Within PBEsol, Rh2CoNiTi3Al (space group Amm2) is found to have a crystallographic density Dx of 7.617 g/cm³, an average nearest-neighbor distance ⟨dNN⟩ of 2.572 Å, an a of 2.998 Å, a cell length b of 8.474 Å, a unit-cell parameter c of 8.479 Å and an average distance between Al and its 8 nearest neighbours of 2.573 Å.
Within PBE, Mn6NdSiGe5 (space group P-6m2, hexagonal) is found to have a crystallographic density Dx of 7.608 g/cm³, an average nearest-neighbor distance ⟨dNN⟩ of 2.535 Å, an a of 5.176 Å, a unit-cell parameter c of 8.139 Å, an average distance between Ge and its 6 nearest neighbours of 2.587 Å and an average distance between Si and its 6 nearest neighbours of 2.508 Å.
Within PBEsol, Ba3K (space group Fm-3m, cubic) is found to have a crystallographic density Dx of 3.050 g/cm³, an average nearest-neighbor distance ⟨dNN⟩ of 4.304 Å, an a of 9.940 Å, an average distance between K and its 8 nearest neighbours of 4.304 Å and an average distance between Ba and its 8 nearest neighbours of 4.304 Å.
Al2AsP (space group P-4m2) was studied in PBE, where its crystallographic density Dx equals 2.989 g/cm³, its average nearest-neighbor distance ⟨dNN⟩ equals 2.420 Å, its average distance between P and its 4 nearest neighbours equals 2.405 Å and its average distance between As and its 4 nearest neighbours equals 2.464 Å.
Within r2SCAN, Hf3Ni2Si3 (space group Cmcm) is found to have a crystallographic density Dx of 10.16 g/cm³, an average nearest-neighbor distance ⟨dNN⟩ of 2.443 Å, an a of 3.823 Å, a cell length b of 9.809 Å, a unit-cell parameter c of 12.85 Å and an average distance between Ni and its 4 nearest neighbours of 2.316 Å. Experiment gives Hf3Ni2Si3 (Cmcm) a density of 9.97 g/cm³ (orthorhombic, X-ray density, X-ray diffraction) and a = 3.831, b = 9.862, c = 13.003 Å (diffraction, on the paper's own axes).
AlNi2Hf2 (space group P4/mbm, tetragonal) was studied in PBE, where its crystallographic density Dx equals 10.35 g/cm³, its average nearest-neighbor distance ⟨dNN⟩ equals 2.594 Å, its a equals 6.984 Å, its unit-cell parameter c equals 3.299 Å and its average distance between Al and its 14 nearest neighbours equals 3.012 Å.
Within PBEsol, Hf2ZnCaO4F4 (space group Cm, monoclinic) is found to have a crystallographic density Dx of 7.185 g/cm³, an average nearest-neighbor distance ⟨dNN⟩ of 2.099 Å, an a of 12.46 Å, a cell length b of 3.618 Å, a unit-cell parameter c of 6.246 Å and a cell angle beta (conventional cell) of 98.51 deg.
W3Hf3C5N (space group P31m, trigonal) was studied in LDA, where its crystallographic density Dx equals 14.59 g/cm³, its average nearest-neighbor distance ⟨dNN⟩ equals 2.201 Å, its a equals 5.172 Å, its unit-cell parameter c equals 5.703 Å, its average distance between N and its 6 nearest neighbours equals 2.238 Å and its average distance between C and its 6 nearest neighbours equals 2.239 Å.
Within PBEsol, ScBr2Cl (space group Pm, monoclinic) is found to have a crystallographic density Dx of 3.204 g/cm³, an average nearest-neighbor distance ⟨dNN⟩ of 2.595 Å, an a of 9.049 Å, a cell length b of 3.432 Å, a unit-cell parameter c of 9.089 Å and a cell angle beta (conventional cell) of 118.1 deg.
CaH2GeO4 (space group I-42d, tetragonal) was studied in r2SCAN, where its crystallographic density Dx equals 3.630 g/cm³, its average nearest-neighbor distance ⟨dNN⟩ equals 1.430 Å, its a equals 7.090 Å, its unit-cell parameter c equals 6.506 Å and its average distance between Ca and its 8 nearest neighbours equals 2.509 Å.
Si3GeO8 (space group P3m1) was studied in PBEsol, where its crystallographic density Dx equals 2.191 g/cm³, its average nearest-neighbor distance ⟨dNN⟩ equals 1.617 Å, its a equals 5.340 Å, its unit-cell parameter c equals 8.743 Å, its average distance between Si and its 4 nearest neighbours equals 1.614 Å and its average distance between Ge and its 4 nearest neighbours equals 1.705 Å.
Fe3AlLa4O12 (space group Im-3m, cubic) was studied in PBE, where its crystallographic density Dx equals 6.812 g/cm³, its average nearest-neighbor distance ⟨dNN⟩ equals 2.075 Å, its a equals 7.715 Å, its average distance between Al and its 6 nearest neighbours equals 1.889 Å and its average distance between Fe and its 6 nearest neighbours equals 1.942 Å.
BiFe2V2As (space group P-4m2, tetragonal) was studied in r2SCAN, where its crystallographic density Dx equals 9.004 g/cm³, its average nearest-neighbor distance ⟨dNN⟩ equals 2.442 Å, its average distance between As and its 4 nearest neighbours equals 2.403 Å and its average distance between Bi and its 4 nearest neighbours equals 2.521 Å.
Within PBE, ordered SrHf0.5Zr0.5O3 (space group I4/m, tetragonal) is found to have a crystallographic density Dx of 6.397 g/cm³, an average nearest-neighbor distance ⟨dNN⟩ of 2.196 Å, an a of 5.794 Å, a unit-cell parameter c of 8.366 Å, an average distance between Zr and its 6 nearest neighbours of 2.106 Å and an average distance between Hf and its 6 nearest neighbours of 2.088 Å.
AlHf3C (space group Cmcm, orthorhombic) was studied in PBEsol, where its crystallographic density Dx equals 11.24 g/cm³, its average nearest-neighbor distance ⟨dNN⟩ equals 2.380 Å, its a equals 3.326 Å, its cell length b equals 11.38 Å, its unit-cell parameter c equals 8.964 Å and its average distance between C and its 6 nearest neighbours equals 2.261 Å.
TiAgCs2F6 (space group Fm-3m, cubic) was studied in PBE, where its crystallographic density Dx equals 4.788 g/cm³, its average nearest-neighbor distance ⟨dNN⟩ equals 2.298 Å, its a equals 9.057 Å and its average distance between Cs and its 12 nearest neighbours equals 3.213 Å.
BiScSb2Se3Te3 (space group Pm, monoclinic) was studied in PBE, where its crystallographic density Dx equals 5.794 g/cm³, its average nearest-neighbor distance ⟨dNN⟩ equals 2.836 Å, its a equals 7.275 Å, its cell length b equals 4.160 Å, its unit-cell parameter c equals 10.87 Å and its cell angle beta (conventional cell) equals 103.3 deg.
Within PBEsol, AuAg2Ca3PSb2 (space group Pm, monoclinic) is found to have a crystallographic density Dx of 6.757 g/cm³, an average nearest-neighbor distance ⟨dNN⟩ of 2.793 Å, an a of 7.231 Å, a cell length b of 4.363 Å, a unit-cell parameter c of 7.249 Å and a cell angle beta (conventional cell) of 119.8 deg.
V2LuYO8 (space group I-4, tetragonal) was studied in PBE, where its crystallographic density Dx equals 5.803 g/cm³, its average nearest-neighbor distance ⟨dNN⟩ equals 1.839 Å, its a equals 5.030 Å, its unit-cell parameter c equals 11.17 Å, its average distance between Lu and its 8 nearest neighbours equals 2.336 Å and its average distance between Y and its 8 nearest neighbours equals 2.373 Å.
NiPdTi2Si2 (space group Pmc21, orthorhombic) was studied in PBE, where its crystallographic density Dx equals 6.230 g/cm³, its average nearest-neighbor distance ⟨dNN⟩ equals 2.436 Å, its a equals 3.719 Å, its cell length b equals 7.247 Å, its unit-cell parameter c equals 6.270 Å and its average distance between Pd and its 12 nearest neighbours equals 2.716 Å.
Na3AsP2H18 (space group P-3m1, trigonal) was studied in PBE, where its crystallographic density Dx equals 1.709 g/cm³, its average nearest-neighbor distance ⟨dNN⟩ equals 1.658 Å, its a equals 6.448 Å, its unit-cell parameter c equals 6.042 Å, its average distance between P and its 6 nearest neighbours equals 1.507 Å and its average distance between As and its 6 nearest neighbours equals 1.634 Å.
Within PBE, RuNi3Si8 (space group Pm-3m, cubic) is found to have a crystallographic density Dx of 5.026 g/cm³, an average nearest-neighbor distance ⟨dNN⟩ of 2.369 Å, an a of 5.494 Å, an average distance between Ni and its 8 nearest neighbours of 2.365 Å and an average distance between Ru and its 8 nearest neighbours of 2.423 Å.
Within PBE, Sc4CN3 (space group Pm-3m) is found to have a crystallographic density Dx of 4.114 g/cm³, an average nearest-neighbor distance ⟨dNN⟩ of 2.277 Å, an a of 4.553 Å, an average distance between N and its 6 nearest neighbours of 2.277 Å and an average distance between C and its 6 nearest neighbours of 2.277 Å.
ordered K2.5Na0.5Sb (space group P3m1, trigonal) was studied in r2SCAN, where its crystallographic density Dx equals 2.336 g/cm³, its average nearest-neighbor distance ⟨dNN⟩ equals 3.409 Å, its a equals 6.026 Å, its unit-cell parameter c equals 10.45 Å, its average distance between Na and its 9 nearest neighbours equals 3.744 Å and its average distance between K and its 9 nearest neighbours equals 3.793 Å.
In2Y3N5 (space group Immm, orthorhombic) was studied in PBE, where its crystallographic density Dx equals 6.701 g/cm³, its average nearest-neighbor distance ⟨dNN⟩ equals 2.380 Å, its a equals 3.428 Å, its cell length b equals 4.884 Å, its unit-cell parameter c equals 16.77 Å and its average distance between Y and its 6 nearest neighbours equals 2.425 Å.
AlInPAs (space group I212121) was studied in PBE, where its crystallographic density Dx equals 4.148 g/cm³, its average nearest-neighbor distance ⟨dNN⟩ equals 2.467 Å, its a equals 5.837 Å, its cell length b equals 5.842 Å, its unit-cell parameter c equals 11.63 Å and its average distance between In and its 4 nearest neighbours equals 2.622 Å.
HfZr5N8 (space group R-3m) was studied in PBEsol, where its crystallographic density Dx equals 6.649 g/cm³, its average nearest-neighbor distance ⟨dNN⟩ equals 2.120 Å, its a equals 6.421 Å, its unit-cell parameter c equals 15.67 Å, its average distance between Hf and its 4 nearest neighbours equals 2.183 Å and its average distance between Zr and its 4 nearest neighbours equals 2.156 Å.
TaYBr5Cl3 (space group P1, triclinic) was studied in PBE+D3(BJ), where its crystallographic density Dx equals 4.129 g/cm³, its average nearest-neighbor distance ⟨dNN⟩ equals 2.485 Å, its a equals 6.467 Å, its cell length b equals 6.489 Å, its unit-cell parameter c equals 7.670 Å and its average distance between each Cl atom and its closest neighbour equals 2.345 Å.
ordered SrZr0.5Ti0.5O3 (space group P4mm, tetragonal) was studied in r2SCAN, where its crystallographic density Dx equals 5.143 g/cm³, its average nearest-neighbor distance ⟨dNN⟩ equals 2.095 Å, its a equals 5.669 Å, its unit-cell parameter c equals 4.123 Å and its average distance between Sr and its 4 nearest neighbours equals 2.727 Å.
BAl3N4 (space group Pm, monoclinic) was studied in PBEsol, where its crystallographic density Dx equals 3.301 g/cm³, its average nearest-neighbor distance ⟨dNN⟩ equals 1.745 Å, its a equals 5.204 Å, its cell length b equals 2.987 Å, its unit-cell parameter c equals 9.563 Å and its cell angle beta (conventional cell) equals 90.19 deg.
Within r2SCAN, ordered Cd0.8Hg0.2Te0.2Se0.8 (space group Cm, monoclinic) is found to have a crystallographic density Dx of 6.006 g/cm³, an average nearest-neighbor distance ⟨dNN⟩ of 2.674 Å, an a of 22.90 Å, a cell length b of 4.415 Å, a unit-cell parameter c of 6.216 Å and a cell angle beta (conventional cell) of 105.7 deg.
Within PBEsol, Sc2Al5InO12 (space group R3) is found to have a crystallographic density Dx of 4.575 g/cm³, an average nearest-neighbor distance ⟨dNN⟩ of 1.907 Å, an a of 5.017 Å, a unit-cell parameter c of 26.56 Å, an average distance between In and its 6 nearest neighbours of 2.158 Å and an average distance between Al and its 6 nearest neighbours of 1.938 Å.